DFT results

Sc₂Ru₃Ir in R3̄m was studied in HSE06, where its volume equals 16.1 Å³/atom.
Within PBEsol, SrAgGaN in P4/nmm (remark: without LO-TO splitting) is found to have a highest zone-center phonon frequency of 734 cm-1.
Within PBEsol, Li₅NI₂ in Immm is found to have a shear modulus (Hill average) of 13.83 GPa, a Young's modulus (Hill average) of 35.06 GPa, a Poisson's ratio (Hill average) of 0.268, a longitudinal speed of sound in a polycrystal of 3.699 km/s and a transverse speed of sound in a polycrystal of 2.084 km/s.
ScAlCO in P6₃mc (-0.8% uniaxial strain along [1-100]) was studied in r2SCAN, where its energy relative to the unstrained cell equals 0.826 meV/atom and its uniaxial stress, positive in tension equals -2.644 GPa.
La₂RuSe in P4/mmm was studied in MACE-MPA-0 (machine-learned potential), where its bulk modulus equals 66 GPa.
BaMgCuAs₂ in I4̄m2 was studied in HSE06 (remark: doubtful: it relaxed to a cell whose proportions differ from the given one's by over 8%), where its volume equals 22.8 Å³/atom.
Ag₂CdO₄ in I4₁/a was studied in PET-OMat-S+D3(BJ) (machine-learned potential), where its shear modulus (Hill average) equals 42.29 GPa, its Young's modulus (Hill average) equals 112.7 GPa, its elastic constant C11 equals 171.4 GPa, its elastic constant C12 equals 74.05 GPa, its elastic constant C13 equals 80.03 GPa and its elastic constant C33 equals 199.6 GPa.
Within r2SCAN+rVV10, BeCd₄Se₂Te₃ in Cm is found to have a hole mass (harmonic mean over directions) of 0.281 m_e.
BaAsF in Cmcm (-2% biaxial strain in the (001) plane) was studied in r2SCAN, where its volume equals 23.3 Å³/atom.
Cs₃RbCu₂P₂ in Pm (-2.4% biaxial strain in the (100) plane) was studied in r2SCAN (remark: doubtful), where its static dielectric constant equals 12.1.
Lu₂AlSi₂ in Immm was studied in PBEsol, where its volume equals 18.5 Å³/atom. In the lab, it shows a volume of 19.07 Å³/atom (diffraction).
La₂RhCuC in P4/mmm was studied in r2SCAN+D3(BJ)+SOC, where its density of states within about 0.2 eV of the Fermi level equals 0.402 states/eV per atom.
Within HSE06, In₅GaP₄As₂ in P3m1 is found to have a mean electron effective mass of 0.08 m_e.
CsVOBrCl₃ in P1 was studied in r2SCAN (remark: doubtful), where its static dielectric constant equals 6.3.
Li₂Ga₂SeSTe₂ in P1 was studied in rev-vdW-DF2, where its formation energy equals -0.85 eV/atom.
Within PBEsol, YRh₃Al₂ in P6/mmm is found to have a density of states within about 0.2 eV of the Fermi level of 0.578 states/eV per atom, a shear modulus (Hill average) of 83.60 GPa, a Young's modulus (Hill average) of 213.3 GPa, an elastic constant C11 of 263.9 GPa, an elastic constant C12 of 83.86 GPa and an elastic constant C13 of 112.2 GPa.